Computed values

Crystal  Symmetry  System  Functional  Calculated band gap [eV]  observed
Ra3Lu4O9  R-3m  -  DD-RSH-CAM with spin-orbit coupling  5.57  -
LiGeSe2  P-1  -  HSE06  2.06  band gap = 2.08 eV (UV-visible-NIR diffuse reflectance)
L21 Fe2VSi  -  -  r²SCAN  0.00  -
cubic Pt3Al  -  -  r²SCAN  0.00  -
Ga4SiO8  C2/m  -  r²SCAN  3.41  -
KNbF6  P4_2/mcm  -  an optimally tuned hybrid with spin-orbit coupling  10.76  -
SrAl3Si  I4mm  -  r²SCAN  0.00  -
SrS3  Aea2  -  HSE06  2.07  -
MgZn2Te3  Cc  -  HSE06  2.52  -
Fe5Ir3  P4/mmm  -  r²SCAN  0.00  -
SrTa2Sb2O9  Fmm2  -  HSE06  3.04  -
Y2Hf2O7 pyrochlore  -  -  HSE06  4.80  -
La2Zr2O7 pyrochlore  -  start: r²SCAN  GW (G0W0@r2SCAN)  6.02  -
orthorhombic ZnGeN2  Pna21  -  HSE06  3.25  band gap = 3.2 eV
Co4GeB  Pnma  -  r²SCAN  0.00  -
BaSnS3  Pnma  -  an optimally tuned hybrid with spin-orbit coupling  2.06  -
CuGePSe  Pca2_1  -  r²SCAN  0.47  -
Sc2(SeO3)3  P6_3/m  -  DD-RSH-CAM with spin-orbit coupling  7.98  -
orthorhombic CaTiO3  Pnma  -  r²SCAN  2.83  band gap = 3.2 eV (powder, 295 K, UV-vis absorption)
AlAsO4  P6_222  -  G0W0 with spin-orbit coupling  8.12  -
Y2Sn  Pnma  -  r²SCAN  0.00  -
ordered Ba3Sb0.5P1.5  P2_1/m  -  G0W0 with spin-orbit coupling  1.37  -
Mg5Ni9P7  P-6  -  r²SCAN  0.00  -
Pb2CrO5  C2/m  -  r2SCAN+rVV10  1.75  Pb2CrO5 (C2/m): band gap = 2.4 eV (film, spectral photoconductivity)